Simulation summary

r²SCAN predicts that Ru3CN2 [Amm2] has a formation energy per atom of 0.65 eV/atom.
r²SCAN predicts that CdHg4Te5 [Imm2] has a lowest optical-branch frequency at the BZ center (negative for an imaginary mode) of 16.45 cm-1.
HSE06 gives antiperovskite Ti3AlC (uniaxially strained by +1.5% along [110]) a calculated band gap of 0.00 eV.
HSE06 gives Ga3Al2PAs4 [R3m] (uniaxially strained by -1.6% along [11-20]) (remark: without LO-TO splitting) a highest phonon wavenumber at q = 0 (without LO–TO splitting) of 392 cm-1.
PET-OMAD-S (machine-learned potential) gives Ag2ZnSiSe4 [I-4] an arithmetic mean of the Voigt and Reuss shear moduli of 17.03 GPa, an E_VRH of 46.66 GPa, an elastic stiffness c11 of 78.60 GPa, an elastic stiffness c12 of 54.59 GPa, an elastic stiffness c13 of 51.63 GPa and an elastic stiffness c33 of 68.17 GPa.
Experiment gives unstrained CdO (rocksalt, Fm-3m) a highest zone-centre phonon of 262 cm⁻¹ (infrared measurements). PET-OMAD-S (machine-learned potential) predicts that B1 CdO (+1.6% (001) biaxial strain, out-of-plane dimension fixed) (remark: without LO-TO splitting) has a highest phonon wavenumber at q = 0 (without LO–TO splitting) of 263 cm-1.
GGA-PBEsol predicts that Hf2Zr2CN3 [Cmmm] (remark: without LO-TO splitting) has a highest phonon wavenumber at q = 0 (without LO–TO splitting) of 627 cm-1.
OFR2 gives TaFe4Pd [F-43m] an electronic DOS in a window of about ±0.2 eV centered on the Fermi energy of 0.958 states/eV per atom, a spin polarization near the Fermi level of -43.46 % and a maximum site-projected spin moment of 1.921 μ_B.
MS0 predicts that RhCu [P4/nmm] has a calculated band gap of 0.00 eV.
GGA-PBEsol gives YAgSe2 [P3m1] an elastic stiffness c13 of 47.08 GPa, an elastic stiffness c33 of 88.06 GPa, an elastic stiffness c44 of 8.45 GPa, a Poisson's ratio νH in the Hill approximation of 0.386, a longitudinal wave velocity of the polycrystalline aggregate of 3.785 km s⁻¹ and a vt (polycrystal) of 1.632 km s⁻¹.
PBE0 gives KTlAu4Nb2S8 [Pm] a calculated minimum direct band gap of 2.984 eV.
r²SCAN gives MoRhAl [I4mm] a V/N of 14.2 Å^3/atom.